First-principles data

GeHf<sub>2</sub>C<sub>2</sub>Sn in #156; PET-MAD-S 1.6 (machine-learned potential); formation energy: 0.08 eV per atom
SnGaAlO<sub>5</sub> in #10; SevenNet-l3i5 (machine-learned potential); formation energy: -2.11 eV per atom
PdBi in #194; r2SCAN (remark: doubtful); energy relative to the Cmc21 structure: -46.84 meV/atom
Mn<sub>4</sub>HfGd in #194; PBE+U; theoretical gap between filled and empty bands at the mesh's k-points, which can be wider than the band gap (0 if under 0.1 eV): 0.00 eV
GeO, 2D sheet; PBEsol; theoretical smallest direct gap: 2.808 eV
HfZr2S6 in I4/mmm; PBE; volume: 20.3 Å³ per atom
SnGeN<sub>2</sub> in #46; PBE; longest distance from N to its first shell of neighbours: 1.925 Å
SnGaS<sub>2</sub> in #166, at 7.5 GPa; PBE; lattice constant a: 3.750 Å; lattice constant c: 19.15 Å; density: 5.395 g/cm³; mean distance to the nearest neighbour: 2.645 Å; mean distance from the S site to its 6 nearest neighbours: 2.693 Å
NaCoO2 in P-3m1; PBEsol; volume: 9.4 Å³ per atom
WP<sub>2</sub> in #36, (100) biaxial strain, ε = -0.5%; PBE; volume: 14.8 Å³ per atom; vs measured: unstrained WP2 (Cmc21): volume 14.64 Å³/atom (diffraction)
pretulite (ScPO<sub>4</sub>), +0.75% [110] uniaxial strain; PET-OMat-S (machine-learned potential); volume: 10.8 Å³ per atom; vs measured: unstrained ScPO4 (I41/amd): volume 10.50 Å³/atom (diffraction)
ZnMg<sub>4</sub>O<sub>5</sub> in #166, -1.5% [0001] uniaxial strain; vdW-DF; theoretical smallest direct gap: 3.914 eV
BaB<sub>6</sub> in #221, (111) biaxial strain, ε = +1.5%; AM05 (remark: without LO-TO splitting); highest zone-center phonon: 1106 cm⁻¹
Cr<sub>2</sub>I<sub>2</sub>ClBr<sub>3</sub>, 2D sheet; r2SCAN; largest spin moment on one atom: 3.092 μB
FePb2 in P42/mnm; PBEsol; lowest optical phonon at the zone centre (negative if imaginary): 21.55 cm⁻¹
GeSi<sub>2</sub>O<sub>6</sub> in #21, (001) biaxial strain, ε = +1.2%; PBEsol; energy relative to the unstrained cell: 1.452 meV/atom; mean in-plane stress, positive in tension: 1.373 GPa
AlScN<sub>2</sub> in #12, (010) biaxial strain, ε = +0.8%; PBEsol; static dielectric constant: 45.5
ZrCd2 in I4/mmm, +1.5% biaxial strain in the (001) plane; PBEsol (remark: without LO-TO splitting); highest zone-center phonon: 153 cm⁻¹
Cu<sub>2</sub>CaO<sub>2</sub> in #141; PBE; static dielectric constant: 45.6
SiIn in #119; optB86b-vdW (remark: doubtful: it includes the strain energy of another functional's geometry); formation energy: 0.40 eV per atom
body-centered cubic Ni; PET-MAD-S 1.6 (machine-learned potential); volume: 10.4 Å³ per atom; vs measured: Ni (Fm-3m): volume 10.94 Å³/atom (293 K, diffraction)
HfTi3Si4 in Pm, +2.4% uniaxial strain along [001]; PBEsol; theoretical band gap: 0.00 eV
Nb<sub>2</sub>O<sub>5</sub> in #139; SevenNet-l3i5+D3(BJ) (machine-learned potential); volume: 19.5 Å³ per atom; vs measured: Nb2O5 (C2/c): volume 11.91 Å³/atom (diffraction)
SnGe3HfSiAs8 in Pm; PET-OMAD-S (machine-learned potential) (remark: without LO-TO splitting); highest zone-center phonon: 410 cm⁻¹